* monoclinic gadolinium orthoniobate (#13): r²SCAN bulk modulus 160 GPa [experimental value: GdNbO4 (C2/c): bulk modulus 164 GPa (powder, high-pressure X-ray diffraction)]
* monoclinic RuLiNaO3 (#12): r²SCAN atomic volume 10.2 A^3/atom
* tetragonal Sn2Mg2BaO7 (#139): r²SCAN electron effective mass in the ab plane 0.30 m₀, electron effective mass m_e* along the c direction 0.41 m₀
* orthorhombic FeCoSb4O12 (#65): r2SCAN+U hole effective mass along the c axis 34 m₀